Simulation summary

We ran PBE+D3(BJ) on Pt3S2Se4 in C2/m and found that its mean spacing of neighbouring layers is 4.790 Å.
When a sheet of MnOF in Pnma (2 layers) is calculated with PBE+U, the largest local magnetic moment (spin contribution) is 3.853 μB.
We ran PET-OMat-S (machine-learned potential) on Mg-site Cu (Cu_Mg) in Al3Mg2La in P6/mmm (substitution level 1/12) and found that its substitution energy E_sub is -0.5 eV.
We ran AM05 on the (110) face of Lu2Si2O7 in C2/m (15.9-Å-thick slab) and found that its computed energy band gap is 4.3 eV. When bulk Lu2Si2O7 (C2/m) is measured, the optical gap is 7.15 eV (10 K, exciton peak in synchrotron VUV luminescence excitation).
We ran PBEsol on a (001)-oriented slab of MoW2 (thickness ≈ 14 Å, Ta substituted for the outermost W) and found that its average nearest-neighbour interatomic distance is 2.702 Å, its z_max − z_min of the atomic positions is 12.47 Å and its minimum distance d_min from a substitution site to any atom in the rest of the slab is 2.688 Å.
When the (001) surface of rock-salt RbF in Fm-3m (11.5 Å film) is calculated with PBEsol, the IP is 5.4 eV.
When TiGe2O6 in C2 is calculated with LAK (remark: doubtful), the orientationally averaged effective hole mass (harmonic average) is 4.591 mₑ.
We ran PBE on galena (PbS) in Fm-3m and found that its mean atomic volume is 27 A^3/atom. Measurements on it find a volume of 25.86 Å³/atom (120 K, diffraction).
When the (100) face of Sn3Se2Te in Immm (8.7-Å-thick slab) is calculated with LDA (remark: doubtful: it includes the strain energy of another functional's geometry), the surface formation energy is 0.4 J/m2.
We ran r2SCAN on Co-site Ni (Ni_Co) (6-fold site) in cobalt pentlandite (Co9S8) (substitution level 1/18) and found that its substitution energy E_sub is 0.2 eV.
We ran PBEsol on Al-site Be (Be_Al) (site 2 of 2) in Al2Ga4SbAs5 in P3m1 (x_Be = 25%) (remark: doubtful) and found that its total spin moment m_s of the cell is 0.329 μB and its largest local magnetic moment (spin contribution) is 0.049 μB.
We ran LDA on a sheet of BiSbSe3 in R3m (2 layers) and found that its computed lowest direct bandgap is 0.356 eV.
We ran PBEsol on Cr2MnO4 in I4_1md and found that its lattice parameter a is 5.944 Å and its c is 8.189 Å.
We ran MACE-MPA-0+D3(BJ) (machine-learned potential) on 3C-SiC in F-43m and found that its modulus of rigidity (Hill average) is 160.8 GPa, its Young's modulus (Voigt–Reuss–Hill average) is 388.8 GPa, its second-order elastic constant C11 is 349.3 GPa, its second-order elastic constant C12 is 158.9 GPa, its second-order elastic constant C44 is 228.5 GPa and its Poisson's ratio (Hill) is 0.209. As measured, SiC (F-43m) has a shear modulus of 192 GPa (zinc blende (3C, beta), quoted earlier experiment), a Young's modulus of 450 GPa (polycrystal, CVD, average of commercial grades), a C11 of 390 GPa (cubic), a C12 of 132 GPa (give or take 10), a C44 of 256 GPa (β, single crystal, 298 K) and a Poisson's ratio of 0.19 (β).
When Si substituting for As (site 1 of 6) in GaAlAs2 in P3m1 (1 in 18) is calculated with PBE (remark: doubtful), the total spin moment m_s of the cell is 0.323 μB and the largest local magnetic moment (spin contribution) is 0.027 μB.
When Se-site As (As_Se) (site 4 of 5) in Hf3SSe5 in P3m1 (x_As = 5%) is calculated with PBE+D3(BJ), the computed occupied-unoccupied gap is 0.000 eV.
We ran LDA on Li3In2 in R-3m (remark: doubtful: it includes the strain energy of another functional's geometry) and found that its E_f is -0.4 eV per atom. Experimentally, it has a formation enthalpy of -130.5 kJ/mol (298 K, solution calorimetry in liquid tin).
When Sb8S6TeSe5 in Pm is calculated with PBE+D3(BJ), the mean atomic volume is 25 A^3/atom.
We ran SevenNet-0+D3(BJ) (machine-learned potential) on a neutral S vacancy in In2SeS in P-3m1 (under -1.5% of biaxial strain in the (0001) plane, 32-atom cell, from the pure elements) and found that its formation enthalpy is 2.1 eV.
When Y2LiNaSe4 in C2/m is calculated with HSE06@PBE, the computed lowest direct bandgap is 2.821 eV.
When the (100) face of NbTi5N6 in C2/m (9.0-Å-thick slab) is calculated with PBEsol, the average nearest-neighbour interatomic distance is 2.046 Å, the height difference between the highest and lowest nuclei in the film is 7.577 Å and the min. internuclear distance is 1.981 Å.
When the (001) face of stolzite (WPbO4) (8.7-Å-thick slab) is calculated with PBE, the IP is 7.2 eV.
When WC-type MoP is calculated with r2SCAN, the electronic density of states near the Fermi level (within about 0.2 eV) is 0.375 states/eV per atom and the ⟨v_F⟩ is 6.371 10⁵ m/s.
We ran SCAN on the (11-20) face of AlGa2AsSb2 in P3m1 (6.4-Å-thick slab) and found that its electron affinity χ is 4.7 eV.
We ran PBE on the (100) face of AlH3 in Pnnm (8.1-Å-thick slab) and found that its electron affinity χ is 2.9 eV.
When the (11-20) face of ordered In0.5Al0.5N in P3m1 (9.9-Å-thick slab) is calculated with PBE+D3, the electron affinity χ is 4.2 eV.
We ran PBE on the (10-10) surface of hcp Al in P63/mmc (12.4 Å film) and found that its work function is 4.0 eV. Measurements on Al (Fm-3m) find a work function of 4.28 eV (clean metal electrode).
We ran PBE on a neutral Cl interstitial (Cl_i) in ordered CsCl0.5I0.5 in R-3m (supercell of 28 atoms) and found that its computed widest gap in the density of states around E_F is 3.757 eV and its computed occupied-unoccupied gap is 0.000 eV.
When a neutral Cu vacancy (V_Cu) in CuSr2O2Br2 in I4/mmm (35-atom supercell, elemental reference states) is calculated with PBE+D4 (remark: doubtful: it includes the strain energy of another functional's geometry), the formation enthalpy is 1.0 eV.
We ran r²SCAN+SOC on Ti-site Sc (Sc_Ti) in TaTiSi4 in C2 (substitution level 1/5) and found that its electronic density of states near the Fermi level (within about 0.4 eV) is 0.354 states/eV per atom.
When Sn2Sb2SeTe4 in Cm is calculated with r2SCAN, the theoretical density is 5.915 g/cm3, the average nearest-neighbour interatomic distance is 2.865 Å, the lattice parameter a is 13.90 Å, the lattice constant b is 6.177 Å, the c is 9.790 Å and the conventional unit cell angle β is 134.4 degrees.
We ran LDA on the (11-20) face of ZnGaInO4 in R3m (6.6-Å-thick slab) and found that its average nearest-neighbour interatomic distance is 1.918 Å, its height difference between the highest and lowest nuclei in the film is 5.150 Å and its min. internuclear distance is 1.837 Å.